First-principles data

formula & space group & case & method & remark & result & experiment \\
\hline
trigonal SnGeSi & P-3m1, #164 & neutral antisite Sn on the Si sublattice (Sn_Si), supercell size: 24 atoms, reference: pure elements & PET-OMat-S (machine-learned potential) & - & energy of formation 0.05 eV & - \\
rhombohedral Rh2Co5Ni & R3m, #160 & (11-20) facet, t_film = 6.4 Å & r2SCAN & - & density of states within about 0.2 eV of the Fermi energy 0.920 states/eV per atom; spin polarisation near the Fermi level -54.80 %; largest local magnetic moment (spin contribution) 2.154 μ_B & - \\
orthorhombic Ga2GeO5 & Pnnm, #58 & Be substitutional on Ga (Be_Ga) (6-fold site), 1-in-8 replacement & r2SCAN & - & cell spin magnetic moment 1 μ_B; largest local magnetic moment (spin contribution) 0.711 μ_B & - \\
orthorhombic Fr4Zn2Cd2SbAs3 & Imm2, #44 & - & PBEsol & - & mean nearest-neighbour (NN) distance of antimony for a coordination number of 3 2.677 Å & - \\
Ta2WMo5N8 & P3m1 & - & r2SCAN-L & - & density of states within about 0.4 eV of the Fermi energy 0.367 states/eV per atom & - \\
tetragonal Ti2VMo5 & I4/mmm, #139 & Ta substitutional on vanadium (Ta_V), 1-in-4 replacement & vdW-DF2 & doubtful: it includes the strain energy of another functional's geometry & energy of substitution -0.19 eV & - \\
orthorhombic Y6Rh5Pd & Cmmm, #65 & (010) facet, t_film = 21.5 Å & r2SCAN+D3(BJ) & - & density of states within about 0.2 eV of the Fermi energy 0.524 states/eV per atom & - \\
Fr3Ag3Sb2 & R-3m & - & N12 & - & V/N 38.3 A^3/atom & - \\
SrCd6Ag4 & P-6m2 & - & PBEsol & - & incompressibility 67 GPa & - \\
monoclinic Ga2Se3 (gallium(III) selenide) & C2/m, #12 & two-dimensional structure, 1-layer & rVV10 & - & harmonic mean of the directional hole effective masses 0.378 m_0 & - \\
orthorhombic Pb5STe2Se2 & Imm2, #44 & - & SevenNet-l3i5 (machine-learned potential) & - & Γ-point frequency of the computational cell's topmost phonon branch 167.1 cm^-1 & - \\
tetragonal MnFePt4Ga2 & P4/mmm, #123 & Os substitutional on Fe (Os_Fe), 1-in-4 replacement & N12 & doubtful: it includes the strain energy of another functional's geometry & energy of substitution 1.67 eV & - \\
Hf2O & Pnnm & - & r2SCAN & - & density of states within about 0.4 eV of the Fermi energy 0.318 states/eV per atom; Voigt–Reuss–Hill shear modulus 120.1 GPa; Hill Young's modulus E_H 295.5 GPa; Poisson's ratio ν_H in the Hill approximation 0.230; polycrystalline longitudinal sound velocity 5.029 km/s; isotropic aggregate V_S 2.978 km/s & - \\
rhombohedral RbMoCl6 & R-3m, #166 & - & r2SCAN & - & V/N 28.2 A^3/atom & - \\
W2MoN3 & P-6m2 & B substituting for N (next to 6 W), 1 in 12 & AM05 & - & density of states within about 0.4 eV of the Fermi energy 0.470 states/eV per atom & - \\
monoclinic Sr2Mg3Ag2 & C2/m, #12 & Au substitutional on Mg (Au_Mg) (next to 4 Ag and 2 Mg), 1-in-12 replacement & HSE06 & - & density of states within about 0.4 eV of the Fermi energy 0.433 states/eV per atom & - \\
tetragonal TiCoPtGa & I-4m2, #119 & - & HSE06 & - & density of states within about 0.2 eV of the Fermi energy 0.094 states/eV per atom & - \\
orthorhombic Sr3Mg2Au3Sn & Amm2, #38 & (010) facet, t_film = 20.2 Å & HSE12s & - & calculated E_gap 0.00 eV & - \\
Sr5Ca3Si4 & Pm & neutral Sr vacancy (site 1 of 5), 24-atom cell & rev-vdW-DF2 & doubtful: the moment doesn't fit the electron count, so bands are partly filled on this k-mesh & cell spin magnetic moment 1.596 μ_B; largest local magnetic moment (spin contribution) 0.120 μ_B & - \\
orthorhombic SrSnO3 (strontium stannate) & Imma, #74 & Fe substitutional on Sn (Fe_Sn), 1-in-6 replacement & DD-RSH-CAM & doubtful: the run may have ended in a false, metastable or unconverged electronic or spin state & calculated largest energy gap near the Fermi level 3.224 eV; calculated E_gap (HOMO-LUMO) 0.000 eV; largest local magnetic moment (spin contribution) 4.229 μ_B & undoped SrSnO3 (Pnma): band gap = 4.1 eV \\
monoclinic ZnTaVO6 & Cm, #8 & - & PET-OMat-S (machine-learned potential) & - & Γ-point frequency of the computational cell's topmost phonon branch 918.0 cm^-1 & - \\
monoclinic Ba2AuS2Cl & C2/m, #12 & - & PBEsol & doubtful: the cells may differ in a second way, such as a distortion that only some of them made, so their differences needn't come from the stated change & V/N 32.6 A^3/atom & - \\
rhombohedral BaPdAgZn & R3m, #160 & (11-20) facet, t_film = 11.2 Å & MACE-MPA-0 (machine-learned potential) & - & specific surface energy 0.60 J/m² & - \\
monoclinic CdHgSe2 & Cm, #8 & - & SevenNet-0 (machine-learned potential) & - & formation enthalpy -0.41 eV per atom & - \\
K2LiGaAs2 & Cmce & (110) surface, 9.6 Å film & PBEsol & - & specific surface energy 0.45 J/m² & - \\
tetragonal HfTi2C3 & I4/mmm, #139 & (110) facet, t_film = 13.3 Å & r2SCAN+SOC & - & work function 4.29 eV & - \\
trigonal Hf6IrSb2 & P31m, #157 & neutral antisite Ir on the Hf sublattice (Ir_Hf) (14-fold site), supercell of 27 atoms & LDA & - & density of states within about 0.4 eV of the Fermi energy 0.685 states/eV per atom & - \\
triclinic Bi3Sb3S4Te5 & P1, #1 & two-dimensional structure, 1-layer & LDA & doubtful: it includes the strain energy of another functional's geometry & formation enthalpy -0.18 eV per atom & - \\
ScPd2Sn & - & (10-10) surface slab, thickness ≈ 12 Å, indices referred to the ordered cell & v2-sregTM & - & density of states within about 0.2 eV of the Fermi energy 0.522 states/eV per atom & - \\
monoclinic Ti3V2C5 & C2/m, #12 & - & r2SCAN & - & minimum atomic pair distance r_min 2.095 Å & - \\
triclinic Cd6TeSe5 & P1, #1 & - & PBEsol & - & formation enthalpy -0.45 eV per atom & - \\
rhombohedral Ti5C3P2 & R-3m, #166 & neutral missing C atom (V_C) (site 1 of 2), supercell size: 40 atoms, reference: pure elements & r2SCAN & - & energy of formation 2.55 eV & - \\